formula & space group & case & measured & method & remark & V/N [A^3/atom] \\
\hline
TlGaPAs & Pmm2 & - & - & PET-MAD-S 1.6 (machine-learned potential) & - & 25 \\
CuPt-ordered GaInAs2 & R3m & - & - & PBE & - & 27 \\
MgCdZn2O4 & P1 & - & - & PBE & doubtful: it relaxed to a cell whose proportions differ from the given one's by over 8% & 14 \\
FePtPdNi & Pmmm & - & - & PBEsol & - & 13 \\
BiVTe4 & Pmn21 & - & - & PBE+D3(BJ) & - & 29 \\
aluminium nitride (AlN) & - & - & volume 10.43 Å³/atom (diffraction) & LDA & - & 10 \\
L12 Pt3In & Pm-3m & +0.8% biaxial strain in the (111) plane & unstrained Pt3In (Pm-3m): volume 15.86 Å³/atom (diffraction) & PBEsol & - & 16 \\
KCsClI & P4/mmm & - & - & PBEsol & - & 45 \\
Li2FeCoO4 & R-3m & - & - & PBEsol & doubtful: the cells may be in different spin or electronic states, so their differences needn't come from the stated change & 8 \\
TiMoCoAl5 & P4/mmm & +1% uniaxial strain along [100] & - & PBE & - & 15 \\
Al4Te & P42/nmc & - & - & PBEsol & - & 21 \\
BaAl4 & I4/mmm & - & - & PBE & - & 24 \\
CoNi2Si6 & I4/mmm & +2% uniaxial strain along [100] & - & GFN1-xTB (tight binding) & - & 14 \\
Au4NF & P-43m & - & - & PBEsol & doubtful & 18 \\
fcc Ir & Fm-3m & at 5 GPa & Ir (Fm-3m) at ambient pressure: volume 14.15 Å³/atom (diffraction) & r²SCAN & - & 14 \\
Cr3GaP & Pm-3m & - & - & SCAN & doubtful & 16 \\
ZrSnO4 & P2/c & - & - & PBEsol & - & 14 \\
Hg6S2Se3Te & P3m1 & ε_biax = +1% in the (0001) plane & - & PET-OMAD-S+D3(BJ) (machine-learned potential) & - & 28 \\
TiVO4 & Pmn21 & - & - & MACE-MPA-0 (machine-learned potential) & - & 11 \\
InAlTe2 & R-3m & +2.4% uniaxial strain along [11-20] & - & PET-MAD-S 1.6 (machine-learned potential) & - & 29 \\
Ca2ZrSnO6 & Pmm2 & - & - & rigid-ion Morse (force field) & - & 14 \\
Zn3S2Se & P-3m1 & - & - & PBEsol & - & 17 \\
hexagonal trirubidium antimonide & P63/mmc & -1.5% uniaxial strain parallel to [1-100] & - & MACE-MPA-0 (machine-learned potential) & - & 50 \\
HfSi2C3 & P63mc & - & - & PET-MAD-S 1.6 (machine-learned potential) & - & 12 \\